Compound  Symmetry  System  observed  Theory  Remark  Result
Se3Te2  Cc  -  Te0.4Se0.6 (alloy, P3121): band gap = 1.25 eV (film, transmittance and reflectance)  DD-r2SCANH  -  theoretical minimum direct band gap 1.533 eV
indium(II) selenide  C2/m, monoclinic  +2% [100] uniaxial strain  unstrained InSe (hexagonal layered): smallest direct gap = 1.4 eV  r2SCAN+D3(BJ)  doubtful: it relaxed to a cell whose proportions differ from the given one's by over 8%  theoretical minimum direct band gap 1.532 eV
C4H7BrINO2  Cc, monoclinic  -  -  r2SCAN  -  theoretical minimum direct band gap 2.717 eV
gallium monoselenide  Pnnm, orthorhombic  -  GaSe (hexagonal layered): smallest direct gap = 2.2 eV  GW (G0W0 from r2SCAN)  -  theoretical minimum direct band gap 2.314 eV; median ħω of optical transitions 4.617 eV
C18H12Br4  P-1, triclinic  under biaxial strain of +1.2% in the (001) plane  -  rVV10  -  theoretical minimum direct band gap 1.261 eV
Al7AsSb6  I-4m2, tetragonal  -  -  HSE06  -  theoretical minimum direct band gap 1.554 eV
Lu4Si3GeO14  R-3m  -  -  PBEsol  -  theoretical minimum direct band gap 4.762 eV
Na2BaSiS3Se  P1, triclinic  -  -  HSE06  -  theoretical minimum direct band gap 3.755 eV; median ħω of optical transitions 7.563 eV
Cs2TeCl4Br2  I4/mmm  -  -  HSE06  -  theoretical minimum direct band gap 3.389 eV
Cu2TlCsCl4  I222, orthorhombic  -  -  DD-RSH-CAM  -  theoretical minimum direct band gap 6.083 eV
C12H4I4Se2S4  P-1, triclinic  under 8 GPa pressure  -  ωB97X  -  theoretical minimum direct band gap 3.701 eV
HgCd2S3  Imm2, orthorhombic  -  -  HSE06  -  theoretical minimum direct band gap 1.514 eV
CdK2GeO4  I-4, tetragonal  -  -  HSE06  -  theoretical minimum direct band gap 4.100 eV
Sn2WS4Se2  P-6m2, hexagonal  -  -  HSE06+D3(BJ)  -  theoretical minimum direct band gap 1.287 eV
Na2CO3  P63/mmc  -1% biaxial strain in the (0001) plane  -  BEEF-vdW  -  theoretical minimum direct band gap 3.346 eV
C3H3IO2  Cmce, orthorhombic  under 0.5 GPa pressure  -  HSE06+D3(BJ)  -  theoretical minimum direct band gap 3.640 eV
SrTaSbO6  P312  -  -  r2SCAN  -  theoretical minimum direct band gap 3.676 eV
C4H4Br2  P-1, triclinic  in the unit cell of C4H4I2  -  DD-RSH-CAM  -  theoretical minimum direct band gap 6.096 eV
AuNaSr2O4  P4/mmm, tetragonal  -  -  LDA  -  theoretical minimum direct band gap 1.362 eV
C7H5Br2NO2  P-1, triclinic  under 1 GPa pressure  -  PBEsol+D3  -  theoretical minimum direct band gap 2.731 eV
C5FeSe5  C2/c, monoclinic  under biaxial strain of +2% in the (100) plane  -  rVV10  -  theoretical minimum direct band gap 1.514 eV
Zr2SnS6  P-3m1  -2.4% biaxial strain in the (0001) plane  -  HSE06+D3  -  theoretical minimum direct band gap 2.281 eV; hole effective mass (harmonic mean over directions) 0.391 m₀; strain energy per atom 14.60 meV/atom; mean in-plane stress σ_∥ (positive = tensile) -4.266 GPa
β-trilithium nitride  -  +1.5% shear, axes [11-20] and [1-100]  -  BLYP  -  theoretical minimum direct band gap 2.489 eV
Ga2CS  P-4m2, tetragonal  in the unit cell of Al2CS  -  rVV10  -  theoretical minimum direct band gap 1.885 eV
Chevrel-phase Mo3S4  -  -0.75% [1-100] uniaxial strain  -  non-SCC DFTB+LJ (tight binding)  -  theoretical minimum direct band gap 0.203 eV
Kr  Fm-3m  at 1 GPa  Kr (solid, Fm-3m) at ambient pressure: band gap = 11.61 eV  HSE06+D3  -  theoretical minimum direct band gap 8.755 eV; hole effective mass (harmonic mean over directions) 1.708 m₀
ScRbS2  P6_3/mmc, hexagonal  -  -  HSE06  -  theoretical minimum direct band gap 3.726 eV; hole effective mass (harmonic mean over directions) 0.585 m₀
CdZn7S6Se2  P3m1  -  -  HSEsol  -  theoretical minimum direct band gap 2.356 eV
KFeO3  R-3  -  -  LAK  -  theoretical minimum direct band gap 1.573 eV
87R-carborundum  -  -  SiC (3C, F-43m): smallest direct gap = 6.0 eV (298 K)  r2SCANh  -  theoretical minimum direct band gap 4.155 eV
Cs4MgCdGe2  C2/m  on the lattice of Cs4MgCdPb2  -  PBEsol0  -  theoretical minimum direct band gap 0.871 eV
CdZn2O3  Cmc2_1, orthorhombic  -  -  r2SCAN  -  theoretical minimum direct band gap 0.682 eV